With PBE0@PBE, we obtain for the (110) face of Al2InN3 [No. 36] (9.8 Å thick layer) an electron affinity of 3.1 eV.

With HSE06@PBE, we obtain for the (10-11) face of C [No. 148] (7.1 Å thick hydrogen-passivated film) an electron affinity of 0.8 eV.

With PBEsol, we obtain for SnC3Si8 [Cm] a mean distance from Sn to its 4 nearest neighbours of 2.462 Å and a mean distance from C to its 4 nearest neighbours of 1.954 Å.

With HSE06, we obtain for Ga2AlAs3 [P3m1] a calculated band gap of 1.6 eV.

Calculations on AlScLa2O6 [No. 87] with PBEsol yield a lattice constant a of 5.494 Å, a lattice constant c of 7.852 Å, a density of 6.246 g/cm³, a mean distance to the nearest neighbour of 2.030 Å and a mean distance from La to its 8 nearest neighbours of 2.609 Å.

With PET-MAD-S 1.6 (machine-learned potential), we obtain for Zr3Te2S [R32] a volume of 22 Å³ per atom.

With PET-OMAD-S (machine-learned potential), we obtain for the (001) surface of Mg2ZnO3 [C2/m] (11.3 Å film) a surface energy of 1.4 J/m².

With SevenNet-0 (machine-learned potential), we obtain for NbTaLiNaO6 [No. 146] a bulk modulus of 92 GPa.

Calculations on the (11-20) face of ZrSiC2 [No. 156] (8.2 Å thick layer) with rev-vdW-DF2 (remark: doubtful: it includes the strain energy of another functional's geometry) yield a surface energy of 1.4 J/m².

Calculations on a neutral Si vacancy (site 4 of 4) in SnSi4C5 [Cm] (30-atom cell, from the pure elements) with SevenNet-l3i5 (machine-learned potential) yield a formation energy of 7.0 eV.

Calculations on the (11-20) face of Mo2CrVN4 [No. 164] (5.6 Å thick layer) with revPBE (remark: doubtful) yield a calculated band gap of 0.0 eV.

Calculations on TiHfCN [Pm] with r2SCAN yield a lattice constant a of 6.310 Å, a lattice constant b of 4.419 Å, a lattice constant c of 7.042 Å and a β of the conventional cell of 116.3 °.

Calculations on a nanosheet of CdMgCl4 [No. 12] (thickness 1 layer) with PBE+D3(BJ) yield a cleavage energy of 0.2 J/m².

With MACE-MPA-0 (machine-learned potential), we obtain for Sc substituting for Hf in HfRh3 [Pm-3m] (1 in 8) a substitution energy of 0.7 eV.

Calculations on BaNCSI [P21/m] with MACE-MPA-0+D3(BJ) (machine-learned potential) yield an elastic Debye temperature of 181.5 K.

Calculations on the (001) surface of epsilon-FeSi [P213] (11.2 Å film) with PBE (remark: doubtful) yield a work function of 4.6 eV.

Calculations on a phosphorus atom occupying a selenium lattice site (P_Se) in B2CSe [No. 160] (1/7 substitution) with PBE (remark: doubtful: the moment doesn't fit the electron count, so bands are partly filled on this k-mesh) yield a net spin moment of the cell of 0.550 μB and a largest spin moment on one atom of 0.031 μB.

Calculations on an antimony atom occupying a germanium lattice site (Sb_Ge) in SiGe [No. 166] (1/14 substitution) with MACE-MPA-0 (machine-learned potential) yield a substitution energy of 0.6 eV.

With PBE+D3(BJ), we obtain for a nanosheet of Bi2Sb2S3Te2Se [No. 8] (thickness 1 layer) a cleavage energy of 0.5 J/m².

Calculations on the (010) face of monoclinic ZrO2 [No. 14] (7.8 Å thick layer) with PBE yield an electron affinity of 1.5 eV. Measurements on ZrO2 (phase not stated) find an electron affinity of 2.4 eV.

Calculations on a hafnium atom occupying a niobium lattice site (Hf_Nb) in ilmenite-type NbLiO3 [No. 148] (1/8 substitution) with PBEsol yield a lattice constant a of 5.215 Å, a lattice constant c of 14.15 Å, a mean distance from the doped site to its 6 nearest neighbours of 2.071 Å and a change in volume per atom of 0.803 %.

With LDA, we obtain for 2H-WS2 [No. 194] a volume of 17 Å³ per atom. Measurements on WS2 (P63/mmc) find a volume of 17.68 Å³/atom (diffraction).

Calculations on a carbon atom occupying a nitrogen lattice site (C_N) (site 1 of 3) in Al4N3P [No. 6] (+1.5% biaxial strain in the (001) plane (indexed on the ordered cell), 1 in 12) with PBE (remark: doubtful) yield a net spin moment of the cell of 0.315 μB and a largest spin moment on one atom of 0.037 μB.

With PBE, we obtain for the (11-20) surface of MgAl2N2 [R-3m] (7.6 Å film) a surface energy of 1.8 J/m².